DFT results

DFT-PBE gives Cu3N [Pm-3m] a volume of 14.0 A^3/atom. Experimentally, it has a volume of 13.87 Å³/atom (diffraction). MS2 predicts that MoBr3 [Pmmn] has a volume of 32.4 A^3/atom. When it is measured, the volume is 28.53 Å³/atom (diffraction). r²SCAN+D3 predicts that orthorhombic lanthanum scandate has a volume of 13.2 A^3/atom. In experiments on it, the volume is 13.31 Å³/atom (diffraction). MACE-MPA-0 (a learned potential that was trained on PBE), at its own relaxed structure and not DFT's gives L12 TmIn3 a volume of 24.7 A^3/atom. As measured, it has a volume of 23.72 Å³/atom (diffraction). revTPSS gives C14 Laves phase NbFe2 [#194] a volume of 12.7 A^3/atom. BEEF-vdW gives Fe4O5 [#63] a volume of 10.1 A^3/atom. Measurements on it find a volume of 9.94 Å³/atom (diffraction). DFT (LDA) predicts that claudetite I (arsenic trioxide) has a volume of 14.3 A^3/atom. In the lab, As2O3 (P21/c) shows a volume of 15.74 Å³/atom (diffraction). PET-OMATPES (a learned potential that was trained on r²SCAN), at its own relaxed structure and not DFT's predicts that orthorhombic germanium monosulfide has a volume of 21.9 A^3/atom. As measured, GeS (Pnma) has a volume of 20.48 Å³/atom (diffraction).